Calculated properties

At the DFT-PBEsol level, Ni₂Cu₃ (C2/m) (biaxially strained by +1.5% in the (100) plane) shows an atomic volume of 11.1 Å3/atom.
According to HSE06@PBE, MgZnSe₂ (P3m1) has a calculated energy band gap of 2.49 eV.
As measured, CoSi2 (Fm-3m) has a = 5.365 Å (300 K) and a density of 4.9 g/cm³ (300 K). At the DFT-PBEsol level, CaF2-type CoSi₂ shows a unit cell dimension a of 5.327 Å, a mass per unit volume of 5.059 g/cm³ and a ⟨d_NN⟩ of 2.306 Å.
At the PET-OMat-S (machine-learned potential) level, ZnSnPSb (Pmm2) shows a lowest zone-centre optic mode frequency (negative when imaginary) of 57.80 1/cm.
In experiments on ZrZn2 (Fd-3m) at ambient pressure, the volume is 16.86 Å³/atom (diffraction). At the DFT (r2SCAN) level, C15 ZrZn₂ (P = 2 GPa) shows an atomic volume of 16.2 Å3/atom.
According to DFT (LDA), Li3SrAlTe4 (P-43m) (+1% biaxial strain in the (001) plane) has a CBM effective mass of 0.30 m_0.
According to DFT (r2SCAN), In₂AlN₂As (P3m1) (remark: doubtful: the cell is unstable against strain in DFT) has an elastic stiffness constant C11 of 146.3 GPa, an elastic stiffness constant C12 of 79.64 GPa, an elastic stiffness constant C13 of 5.69 GPa, an elastic stiffness constant C33 of 21.76 GPa and an elastic stiffness constant C44 of -30.53 GPa.
At the DFT-PBE level, NaKClI (R3m) (P = 2 GPa) shows a lowest zone-centre optic mode frequency (negative when imaginary) of 82.70 1/cm and an average ε_∞ of 2.917.
At the DFT-PBE level, TiWO₅ (Amm2) (biaxially strained by -3% in the (100) plane) shows a calculated energy band gap of 0.00 eV.
According to AM05, WVO4 (Cmmm) has a density of states at the Fermi energy of 0.518 states/eV per atom, an electron spin polarization in an energy window around E_F of 49.82 % and a largest on-site spin moment of 1.303 μ_B.
According to rSCAN, TaVH (Cm) has a calculated energy band gap of 0.00 eV.
Experimentally, InGaZnO4 (R-3m) has a band gap of 3.5 eV (single crystal). At the hybrid DFT (HSE06) level, InGaZnO₄ (R3m) shows a calculated minimum direct band gap of 2.758 eV.
According to MACE-MPA-0 (machine-learned potential), Lu₂TaNbO₈ (P2) (remark: without LO-TO splitting) has a highest phonon wavenumber at q = 0 (without LO–TO splitting) of 777 1/cm.
At the SevenNet-0 (machine-learned potential) level, InAlSn₄O₂ (P6̄m2) shows an elastic stiffness constant C44 of 2.08 GPa.
Measurements on CuAlO2 (R-3m) find a hole mass of 0.6 m_e (delafossite 3R, single crystal, in the basal plane, 300 K, ARPES). According to DFT-PBEsol, delafossite CuAlO₂ (R3̄m) (remark: doubtful) has a hole eff. mass (directional harmonic avg.) of 1.998 m_0.
According to PBE+D3(BJ), Zr₄S₇Se (Pm) has an atomic volume of 22.5 Å3/atom.